DFT results

DFT-LDA predicts that Li2CuO2 (C2/c) has a volume of 9.7 Å³/atom. When Li2CuO2 (Immm) is measured, the volume is 9.62 Å³/atom (diffraction). DFT (PBE) predicts that AlGa2P3O12 (C2) (+3% uniaxial strain along [010]) has a volume of 13.9 Å³/atom. rigid-ion Morse (force field) gives SnSi$_{2}$O$_{6}$ (C222, #21) a volume of 16.8 Å³/atom. WC predicts that Pb$_{2}$TiNbO$_{6}$ (P4/mmm, #123) has a volume of 12.7 Å³/atom. DFT (PBE) predicts that matlockite-type BaFBr (P4/nmm, #129) has a volume of 26.4 Å³/atom. In experiments on BaFBr (P4/nmm), the volume is 25.20 Å³/atom (diffraction). r2SCAN+rVV10 gives RuPdZnPb (P4mm, #99) (biaxial ε$_{∥}$ = +1.6%, (001) plane) a volume of 16.4 Å³/atom. DFT (PBE) predicts that Ba$_{4}$PbTi$_{5}$O$_{15}$ (P4/mmm, #123) (uniaxial strain ε = -1% along [110]) has a volume of 12.8 Å³/atom. r2SCAN meta-GGA gives Ga2AlAs3 (I-4m2) a volume of 22.9 Å³/atom. optB88-vdW predicts that MoSSe (P$\bar{3}$m1, #164) has a volume of 20.0 Å³/atom. SevenNet-0 (machine-learned potential) gives AgZr$_{2}$ (I4/mmm, #139) a volume of 21.6 Å³/atom. In the lab, it shows a volume of 21.08 Å³/atom (diffraction). PET-OMat-S (machine-learned potential) predicts that W$_{4}$AlN$_{5}$ (I4/m, #87) (P = 3 GPa) has a volume of 9.9 Å³/atom. DFT (PBE) predicts that Tb$_{3}$Al (Pm$\bar{3}$m, #221) (uniaxial strain ε = -2% along [111]) has a volume of 26.3 Å³/atom. DFT (PBE) gives Pt3Au5 (P4mm) a volume of 17.0 Å³/atom. SevenNet-0 (machine-learned potential) gives cubic perovskite NaNbO$_{3}$ a volume of 12.9 Å³/atom. Measurements on NaNbO3 (Pm-3m) find a volume of 12.24 Å³/atom (diffraction). DFT (PBEsol) gives YLuSi$_{2}$O$_{7}$ (C2, #5) (uniaxial strain ε = +0.8% along [001]) a volume of 12.8 Å³/atom. r2SCAN meta-GGA predicts that SrAl$_{2}$PbO$_{6}$ (P4/mmm, #123) has a volume of 10.7 Å³/atom. DFT (PBEsol) predicts that cubic CsPbF$_{3}$ (Pm$\bar{3}$m, #221) (uniaxial strain ε = -0.5% along [001]) has a volume of 22.1 Å³/atom. Experiment gives unstrained CsPbF3 (Pm-3m) a volume of 21.77 Å³/atom (diffraction). DFT-LDA predicts that InGa$_{5}$P$_{3}$Sb$_{3}$ (Cm, #8) has a volume of 24.4 Å³/atom. PET-MAD-S 1.6 (machine-learned potential) gives KRbCd$_{2}$O$_{3}$ (R$\bar{3}$m, #166) (P = 2 GPa) a volume of 23.6 Å³/atom. r2SCAN meta-GGA predicts that Li$_{2}$BiAsF$_{12}$ (P$\bar{1}$, #2) has a volume of 12.5 Å³/atom. PET-OMat-S (machine-learned potential) predicts that Al$_{7}$Te$_{10}$ (R32, #155) has a volume of 34.2 Å³/atom. DFT (PBEsol) gives Sn$_{2}$GePb$_{5}$ (P3m1, #156) (uniaxial strain ε = -0.75% along [0001]) a volume of 37.0 Å³/atom. r2SCAN+D3(BJ) predicts that AuAsF4 (Cmmm) has a volume of 16.0 Å³/atom. SevenNet-0 (machine-learned potential) predicts that Zn$_{6}$Se$_{5}$Te (P3m1, #156) has a volume of 24.6 Å³/atom.